Calculated properties

TiSiC2 (Cm), at 6 GPa by TPSS → reciprocal of the direction-averaged inverse hole effective mass 0.776 m₀
YGaSc2Al2N6 (C2), at 4 GPa by PBE → reciprocal of the direction-averaged inverse hole effective mass 0.484 m₀
Ga4AlAsPSb3 (Cm), -1.5% uniaxial strain along [001] by PBE → maximum distance from As to its first-shell neighbors 2.518 Å, mean strain normal to the load axis 0.294 %
Co3Cu3Sn2 (Pmm2) by MACE-MPA-0 (machine-learned potential) → minimum optical phonon frequency ω_min at the Γ point (imaginary modes negative) 82.39 cm^-1
matlockite-type BiOCl, [001] axis strained uniaxially by -2% by PBE+D3(BJ) → mean strain normal to the load axis 0.405 %
half-Heusler TiNiSb by SevenNet-0 (machine-learned potential) → Voigt–Reuss–Hill shear modulus 43.79 GPa, E_Hill 118.6 GPa, C11 203.3 GPa, C12 101.8 GPa, C44 39.70 GPa, Voigt-Reuss-Hill Poisson ratio ν_VRH 0.354
HfPtSe4 (C2/m), biaxially strained by +2% in the (100) plane, cell otherwise fixed by HSEsol → calculated Eg 0.61 eV
colquiriite LiCaAlF6, -0.75% (0001) biaxial strain by PET-OMat-S (machine-learned potential) → volume 12.0 A^3/atom; vs measured: unstrained LiCaAlF6 (P-31c): volume 11.63 Å³/atom (diffraction)
SnCdSSe, sheet by AM05 (remark: doubtful) → CBM depth below vacuum 3.54 eV
SrHf7 (Pmm2) by SevenNet-0 (machine-learned potential) (remark: doubtful: it relaxed to a cell whose proportions differ from the given one's by over 8%) → B0 81 GPa
CoZnSe2 (Cm) by PBE → volume 23.0 A^3/atom
HfZrO4 (I41/a), [001] axis strained uniaxially by -2.4% by PBEsol → volume 10.7 A^3/atom